* Al1 Ga1 La1 Zn2, (100)-oriented film, film thickness ca. 10 Å, Miller indices {100} in the underlying tetragonal lattice, Pb substitution at the outermost Al positions: hybrid DFT (HSE06) density of states N(E) averaged over approximately E$_{F}$ ± 0.2 eV 0.394 states/eV per atom
* In4 Y3 in R$\bar{3}$: DFT (r2SCAN) lattice parameter a 14.08 angstrom, cell parameter along the c axis 6.401 angstrom
* Au1 Pd3 Sb6 Sn2 (0001) surface in R$\bar{3}$, thickness t = 3.8 Å: r2SCAN+SOC vacuum work function 4.7 eV
* orthorhombic perovskite NaCoF$_{3}$ (100) surface, thickness t = 11.2 Å: hybrid DFT (HSE06) (remark: not the ground state) theoretical band gap E$_{g}$ 4.7 eV
* L10 FeNi (110) surface, thickness t = 8.7 Å: PBEsol+DMFT theoretical band gap E$_{g}$ 0.0 eV
* Fe1 K2 Na1 O3 in Cmme: PBEsol+DMFT largest persistent d-electron local moment in the paramagnet 4.632 μB, maximum instantaneous local moment of a d shell 4.667 μB
* Mo2 S8 Ti1 W1 in Pmm2, antimony atom occupying a molybdenum lattice site (site 2 of 2), 1/4 substitution: r2SCAN+D3(BJ) density of states N(E) averaged over approximately E$_{F}$ ± 0.4 eV 0.251 states/eV per atom
* Ba4 Ca1 O12 Sn3 in Im$\bar{3}$m, neutral tin vacancy, 40 atoms per supercell: DFT (r2SCAN) density of states N(E) averaged over approximately E$_{F}$ ± 0.4 eV 0.937 states/eV per atom
* M-YTaO4 in C2/c, C substituting for O (3-fold site), 3.12% C: DFT (r2SCAN) theoretical largest energy gap near the Fermi level 1.651 eV, theoretical energy gap between occupied and unoccupied states 1.651 eV [experiment: undoped YTaO4 (C2/c): band gap = 5.0 eV (transmittance)]
* Pd6AlSn2 in P-62m: hybrid DFT (HSE06) (remark: doubtful: it includes the strain energy of another functional's geometry) formation energy per atom -0.8 eV per atom
* Ag5 Cl5 Hg4 P8 in C2/m, neutral silver vacancy (3-fold site), 44 atoms per supercell: DFT (PBEsol) (remark: doubtful: the moment doesn't fit the electron count, so bands are partly filled on this k-mesh) net μ$_{spin}$ per cell 0.814 μB, largest single-site spin moment (m$_{max}$) 0.140 μB
* S2 Ta1 in R$\bar{3}$m, scandium atom occupying a tantalum lattice site, x_Sc = 25%: r2SCAN+D3(BJ) density of states N(E) averaged over approximately E$_{F}$ ± 0.4 eV 0.305 states/eV per atom